DFT results

[HSE06 hybrid DFT] TiNbCo4Al2 [Pmm2] (remark: doubtful: it includes the strain energy of another functional's geometry): E_form = 0.04 eV/atom
[PBEsol+DMFT] Ti2InN MAX phase: long-time d-shell moment in the paramagnet (maximum over sites) = 0.125 Bohr magnetons, largest instantaneous d-electron local moment = 1.562 Bohr magnetons, quasiparticle mass renormalization = 1.211
[mBEEF] SrZnCdF6 [P312], +1% biaxial strain in the (0001) plane: calculated band-gap energy = 4.97 eV
[DFT-LDA] Sn3O4 (tritin tetroxide) [P21/c], uniaxial ε_[001] = +2%, ε_⊥ = 0: calculated band-gap energy = 1.66 eV [lab value: Sn3O4 (P21/c): band gap 2.46 eV (powder, nanostructure, UV-vis diffuse reflectance)]
[HSE06 hybrid DFT] La3GaIn2 [P4/mmm]: calculated band-gap energy = 0.00 eV
[DFT (PBEsol)] CdZn7S5Se3 [P3m1]: wavenumber of the lowest-lying optical phonon at the Brillouin zone centre (negative if imaginary) = 25.12 cm⁻¹
[DFT (PBEsol)] Au2HgSiTe4 [I-42m] (remark: without LO-TO splitting): highest phonon wavenumber at q = 0 (without LO–TO splitting) = 322 cm⁻¹
[r2SCAN+D3(BJ)] SrThBr6 [C2/m]: average distance from the Sr site to its 6 nearest neighbors = 3.045 Å